[rev-vdW-DF2] PbSnI4 (space group Pmc21): atomic volume = 41.7 A^3/atom
[r²SCAN+D3] BiTaO4 (bismuth tantalate) (space group P21): atomic volume = 13.7 A^3/atom; vs measured: BiTaO4 (Pnna): volume 13.72 Å³/atom (diffraction)
[DFT-r2SCAN] MgScTe2 (space group P-3m1): atomic volume = 26.0 A^3/atom
[DFT-HSE06] NaOH (sodium hydroxide) (space group Pbcm): atomic volume = 9.7 A^3/atom; vs measured: NaOH (P21/m): volume 10.98 Å³/atom (diffraction)
[r²SCAN+rVV10] SrGeSe2 (space group P21/c): atomic volume = 27.4 A^3/atom
[DFT-r2SCAN] Hg24 Pb17 Se11 (space group Amm2): atomic volume = 28.4 A^3/atom
[DFT-r2SCAN] Al1 C1 Y1 (space group Cmcm): atomic volume = 16.4 A^3/atom
[r²SCAN+rVV10] InSeBr (indium selenide bromide) (space group R3m): atomic volume = 28.4 A^3/atom
[DFT-PBEsol] Cu2 Rb1 Si1 (space group R-3m): atomic volume = 22.4 A^3/atom
[r²SCAN+rVV10] Hf1 K3 Na1 Te4 (space group Pnma): atomic volume = 38.4 A^3/atom
[r²SCAN+rVV10] Li2Ba4Cd3P6 (space group Cmcm): atomic volume = 24.8 A^3/atom
[DFT-PBEsol] Au1 Ni1 Sr4 (space group Pmc21): atomic volume = 35.4 A^3/atom